Sr10Al2ClF25 (Fd-3m): calculated and measured properties

### Volume
| source | value | notes |
|---|---|---|
| r²SCAN | 14.46 Å³/atom | calculated |
| experiment | 14.57 Å³/atom | diffraction |